| crystal | symmetry | system | method | remark | result | experiment |
|---|---|---|---|---|---|---|
| ScSnF5 | C2/c | - | DFT-LDA | - | computed largest energy gap near the Fermi level 3.814 eV; computed highest occupied to lowest unoccupied eigenvalue gap 3.814 eV | - |
| Cs3IrO4 | I4/mmm | Cl substituting for O, 1 in 16 | HISS | - | computed largest energy gap near the Fermi level 1.864 eV; computed highest occupied to lowest unoccupied eigenvalue gap 1.864 eV; net spin magnetization integrated over the cell 7 Bohr magnetons; maximum atom-resolved spin moment 0.858 Bohr magnetons | - |
| monoclinic BiLuBa2O6 | No. 12 | point defect V_{O}[0] (4-fold site), supercell size: 30 atoms | DD-r²SCANH | doubtful: the cell, or its vacuum, may be too small for this result | computed largest energy gap near the Fermi level 2.736 eV; computed highest occupied to lowest unoccupied eigenvalue gap 2.736 eV | - |
| trigonal ordered In0.5Ga0.5P0.25As0.75 | No. 156 | - | HSE06 hybrid DFT | - | computed largest energy gap near the Fermi level 0.552 eV; computed highest occupied to lowest unoccupied eigenvalue gap 0.552 eV | - |
| rhombohedral CdPb3S2Se2 | No. 166 | point defect Ag_{Cd}, substitution level 1/4 | optB88-vdW | - | computed largest energy gap near the Fermi level 0.629 eV; computed highest occupied to lowest unoccupied eigenvalue gap 0.000 eV | - |
| orthorhombic ordered In0.25Ga0.5Al0.25As | No. 25 | point defect V_{Ga}[0] (site 3 of 3), supercell size: 32 atoms | HSE06 hybrid DFT | - | computed largest energy gap near the Fermi level 0.919 eV; computed highest occupied to lowest unoccupied eigenvalue gap 0.000 eV | - |
| In4GaAl3P8 | Cm | neutral In vacancy (site 3 of 3), 32-atom cell | AM05 | doubtful: the moment doesn't fit the electron count, so bands are partly filled on this k-mesh | computed largest energy gap near the Fermi level 0.430 eV; computed highest occupied to lowest unoccupied eigenvalue gap 0.000 eV | - |
| monoclinic AlCaSiO4F | No. 15 | point defect Ni_{Al}, substitution level 1/6 | HSE06 hybrid DFT | doubtful | computed largest energy gap near the Fermi level 2.870 eV | - |
| zircon-type lutetium orthovanadate | No. 141 | - | MGGAC | - | computed largest energy gap near the Fermi level 3.647 eV; computed highest occupied to lowest unoccupied eigenvalue gap 3.647 eV | band gap 3.8 eV (single crystal) |
| monoclinic H3CuZnO3Cl | No. 11 | point defect V_{H}[0] (site 1 of 2), supercell size: 36 atoms | GGA-PBEsol | - | computed largest energy gap near the Fermi level 1.316 eV; computed highest occupied to lowest unoccupied eigenvalue gap 0.276 eV | - |
| orthorhombic GeSi2 | No. 69 | - | r2SCAN meta-GGA | - | computed largest energy gap near the Fermi level 0.291 eV; computed highest occupied to lowest unoccupied eigenvalue gap 0.291 eV | - |
| triclinic Sn2Pb5Se6Te | No. 1 | point defect V_{Pb}[0] (site 1 of 5), supercell size: 28 atoms | HSE06 hybrid DFT | - | computed largest energy gap near the Fermi level 0.389 eV; computed highest occupied to lowest unoccupied eigenvalue gap 0.000 eV | - |
| ScAg3As2O8 | C2/m | S substituting for O (site 1 of 3), 1 in 16 | MN15 | - | computed largest energy gap near the Fermi level 3.964 eV; computed highest occupied to lowest unoccupied eigenvalue gap 3.964 eV | - |
| wurtzite boron phosphide | - | point defect V_{B}[0], supercell size: 36 atoms | AM05 | doubtful: the moment doesn't fit the electron count, so bands are partly filled on this k-mesh | computed largest energy gap near the Fermi level 0.462 eV; computed highest occupied to lowest unoccupied eigenvalue gap 0.000 eV | undoped BP (F-43m): band gap 2.1 eV |
| monoclinic zinc tungstate | No. 13 | point defect Se_{Zn}, substitution level 1/4 | HSEsol | - | computed largest energy gap near the Fermi level 2.259 eV; computed highest occupied to lowest unoccupied eigenvalue gap 2.259 eV | - |
| rhombohedral Pb2BaI6 | No. 166 | point defect I_{Pb}[0], supercell size: 36 atoms | HSEsol | - | computed largest energy gap near the Fermi level 0.680 eV; computed highest occupied to lowest unoccupied eigenvalue gap 0.643 eV; net spin magnetization integrated over the cell 1 Bohr magnetons; maximum atom-resolved spin moment 0.473 Bohr magnetons | - |